Calculated properties

* Nb2AlC MAX phase: r2SCAN+rVV10 heat of formation -0.60 eV atom⁻¹
* RbCu2VS4 (space group Ama2): optB86b-vdW heat of formation -0.88 eV atom⁻¹
* SrB4O7 (space group Pmn21): GGA-PBE heat of formation -2.60 eV atom⁻¹ [measured: formation enthalpy -3332.6 kJ/mol (orthorhombic, 298 K)]
* AgAlTe2 (space group I-42d): rVV10 heat of formation -0.32 eV atom⁻¹
* LaAgSb2 (space group P4/nmm): GGA-PBE heat of formation -0.75 eV atom⁻¹
* siderite (FeCO3): LDA heat of formation -1.36 eV atom⁻¹ [measured: formation enthalpy -747.4 kJ/mol, or -1.549 eV/atom (siderite, 298 K)]
* lorándite TlAsS2: optB88-vdW heat of formation -0.32 eV atom⁻¹
* D88 Ti5Si3: optB86b-vdW heat of formation -0.77 eV atom⁻¹ [measured: formation enthalpy -138.5 kcal/mol (298 K)]
* ErPt3 (space group Pm-3m): vdW-DF2 heat of formation -1.11 eV atom⁻¹ [measured: formation enthalpy -374.4 kJ/mol (powder, direct synthesis calorimetry)]
* LuNi2B2C (space group I4/mmm): vdW-DF-cx heat of formation -0.55 eV atom⁻¹
* half-Heusler LaPdBi: HSEsol heat of formation -1.23 eV atom⁻¹
* beta-Bi2Mo2O9: PBE+U heat of formation -1.85 eV atom⁻¹